formula & space group & system & method & result & observed \\
\hline
rock-salt CrN & - & lattice parameters set to VN values & DFT-r2SCAN & net moment 1.44 μB/atom & - \\
Hg2Zn6S7Se & P3m1 & -1% biaxial strain in the (11-20) plane & DFT-PBE & calculated smallest direct gap 0.807 eV & - \\
Al1 As1 In2 Sb2 & F222 & -1.5% isotropic strain within the (001) plane & DFT-PBEsol & volume 23.5 Å³/atom & - \\
Ge6 Si5 Sn1 & P-4m2 & - & DFT-PBE & lattice constant a 4.034 Å; lattice constant c 17.13 Å; density 4.139 g/cm³; mean distance to the nearest neighbour 2.457 Å; shortest distance from Sn to its first shell of neighbours 2.612 Å; longest distance from Sn to its first shell of neighbours 2.612 Å & - \\
rock-salt AgCl & Fm-3m & +2.4% isotropic strain within the (111) plane & DFT-PBEsol & mean electron mass 0.26 m_e & unstrained AgCl (Fm-3m): electron mass 0.43 m_e \\
CuFe5Se6 & P-3m1 & -3% uniaxial strain along [11-20] & RPBE & net moment 0.59 μB/atom & - \\
Ge1 Hf1 Mg4 O8 & P3m1 & - & HSE06@PBE & calculated band gap 5.07 eV & - \\
F12 Li1 Na1 Sb2 & R-3m & +0.8% isotropic strain within the (10-10) plane & DFT-PBE & energy relative to the unstrained cell -0.011 meV/atom; mean in-plane stress, positive in tension 0.288 GPa & - \\
TlI & - & sheet, +1% biaxial strain in its plane & DFT (LDA) & lowest optical phonon at the zone centre (negative if imaginary) 20.12 cm⁻¹ & - \\
HfSeO & - & sheet, +2% biaxial strain in its plane & DFT-r2SCAN & calculated smallest direct gap 2.200 eV & - \\
O5 Ta2 & I4/mmm & - & PET-OMat-S (machine-learned potential) & volume 19.3 Å³/atom & O5 Ta2 (Pmmm): volume 12.73 Å³/atom (diffraction) \\
HgZn3Te4 & Amm2 & -2% uniaxial strain along [010] & DFT-PBEsol & mean electron mass 0.05 m_e & - \\
TiNbRu2 & P4/mmm & - & revPBE & density of states within about 0.2 eV of the Fermi level 0.824 states/eV per atom; mean Fermi velocity 3.299 10⁵ m/s & - \\
S1 Ti1 & P6_3/mmc & uniaxial strain ∥ [11-20]: +1.5% & LAK & density of states within about 0.2 eV of the Fermi level 0.630 states/eV per atom; energy relative to the unstrained cell 1.181 meV/atom; uniaxial stress, positive in tension 1.971 GPa & - \\
Al6P4SbAs & Cm & - & DFT-PBEsol & volume 22.1 Å³/atom & - \\
In1 N1 & - & - & DFT-r2SCAN & volume 15.6 Å³/atom & volume 15.39 Å³/atom (diffraction) \\
La4Mn3FeSi4 & Pmm2 & -1.5% biaxial strain in the (001) plane & LAK & density of states within about 0.4 eV of the Fermi level 0.766 states/eV per atom; spin polarisation near the Fermi level -30.33 %; largest spin moment on one atom 2.925 μB & - \\
As1 In1 & - & +2.4% isotropic strain within the (111) plane & CHGNet 0.3.0 (machine-learned potential) & energy relative to the unstrained cell 3.590 meV/atom; mean in-plane stress, positive in tension 0.709 GPa & - \\
Cu3 S4 & Fd-3m & lattice parameters set to Co3S4 values & DFT (LDA) & density of states within about 0.4 eV of the Fermi level 0.678 states/eV per atom & - \\
Ce1 Ru2 Si2 & I4/mmm & - & rSCAN & density of states within about 0.2 eV of the Fermi level 1.022 states/eV per atom; spin polarisation near the Fermi level 37.13 %; largest spin moment on one atom 0.369 μB & - \\
Co4 Fe2 In1 Si1 & R-3m & - & MACE-MPA-0 (machine-learned potential) & lowest optical phonon at the zone centre (negative if imaginary) 124.7 cm⁻¹ & - \\
F6 Li1 Pt1 & R-3 & uniaxial strain ∥ [0001]: +1% & AM05 & volume 11.9 Å³/atom & - \\
orthorhombic MgSiN2 & Pna21 & - & vdW-DF-cx & energy of formation -1.46 eV/atom & - \\
N2 V1 W1 & P6_3/mmc & - & DFT-PBE & density of states within about 0.2 eV of the Fermi level 0.278 states/eV per atom & - \\
Br1 H1 Sr1 & P4/nmm & - & PBE+D3(BJ) & density 4.399 g/cm³; mean distance to the nearest neighbour 2.726 Å; lattice constant a 4.200 Å; lattice constant c 7.211 Å; mean distance from the Br site to its 8 nearest neighbours 3.231 Å & density 4.24 g/cm³ (PbFCl type), a = 4.254, c = 7.29 Å (diffraction) \\
C2 Ge2 Si3 Zr1 & P3m1 & at a pressure of 15 GPa & DFT-r2SCAN & density of states within about 0.2 eV of the Fermi level 0.263 states/eV per atom & - \\
Hf1 O2 & P-3m1 & [11-20], [0001] shear strain component = +3.6% & DFT (LDA) & energy relative to the unstrained cell 0.100 meV/atom; shear stress 0.066 GPa & - \\
Ca1 Cu1 Zn4 & Cmmm & ε_biax = +1.5% in the (001) plane, all other strains zero & PBE+D3(BJ) & density of states within about 0.2 eV of the Fermi level 0.433 states/eV per atom & - \\
ordered Ge0.75Sn0.25 & P3m1 & - & DFT-PBE & volume 26.9 Å³/atom & - \\
YScGa4N6 & Cm & -1.6% biaxial strain in the (100) plane & DFT-PBEsol & calculated smallest direct gap 2.717 eV & - \\
Hf5SiN8 & R-3m & - & MACE-MPA-0+D3(BJ) (machine-learned potential) & volume 12.1 Å³/atom & - \\
Bi1 Mn1 S3 & C2/m & +0.75% isotropic strain within the (010) plane & rev-vdW-DF2 & mean electron mass 0.59 m_e & - \\